## tetragonal BiPdRh (P4/nmm)
SevenNet-l3i5 (machine-learned potential) results
remark: doubtful: the cell is unstable against strain in DFT
c44: 13.98 GPa
isotropic Poisson ratio (VRH): 0.414
longitudinal sound speed in the polycrystalline material: 3.535 km s⁻¹
shear sound speed (polycrystalline): 1.355 km s⁻¹
Debye temperature from elastic constants: 170.6 K

## hexagonal Cu7Ag (P-6m2), under 12 GPa
EAM (force field) results
cell volume per atom: 12.7 Å³ per atom

## tetragonal CuRuW (I4mm)
vdW-DF-cx results
density of states within about 0.2 eV of the Fermi energy: 0.958 states/eV per atom
Fermi velocity averaged over the Fermi surface: 2.172 10⁵ m/s

## B-Ta2O5 (C2/c), +1% biaxial strain in the (100) plane
HSE results
cell parameter a: 12.75 Å
unit-cell parameter b: 4.922 Å
cell length c: 5.595 Å
D_calc: 8.592 g/cm^3
mean distance to the closest neighbouring atom: 1.888 Å
smallest first-neighbour distance of oxygen: 1.830 Å
experiment: Ta2O5 (C2/c): a = 12.785, b = 4.854, c = 5.528 Å (X-ray powder diffraction, on the paper's own axes); unstrained Ta2O5 (α (tetragonal)): density 8.37 g/cm³ (296 K)

## orthorhombic Sn3Pb4S7 (Imm2), -4.5% strain applied along the [100] axis
HSE results
computed energy gap: 0.00 eV

## TaPdNi2 (P4/mmm), on the lattice of TaFeNi2
PBEsol+SOC results
density of states within about 0.2 eV of the Fermi energy: 1.375 states/eV per atom
largest atomic spin magnetic moment: 0.000 μ_B

## rhombohedral Hg2Mg3SeTe4 (R3m), (0001)-plane biaxial strain: -1%
HSE results
computed direct band gap: 1.200 eV
strain-induced change in total energy: 1.578 meV/atom
mean in-plane stress σ∥ (positive = tensile): -0.777 GPa

## tetragonal InAuS2 (P42/m)
r²SCAN results
K0: 10 GPa

## monoclinic Al2Bi3ScO9 (C2/m)
HSE results
computed energy gap: 2.68 eV

## rhombohedral In4GaP4Bi (R3m)
DFT-LDA results
remark: doubtful: it includes the strain energy of another functional's geometry
formation energy per atom: -0.13 eV/atom

## tetragonal Ni2CoSi2 (I4/mmm)
DFT-LDA results
remark: doubtful: it includes the strain energy of another functional's geometry
formation energy per atom: -0.15 eV/atom

## Mo4Au3O12 (Im-3), on the lattice of Mo4Cu3O12
HSE results
density of states within about 0.4 eV of the Fermi energy: 0.211 states/eV per atom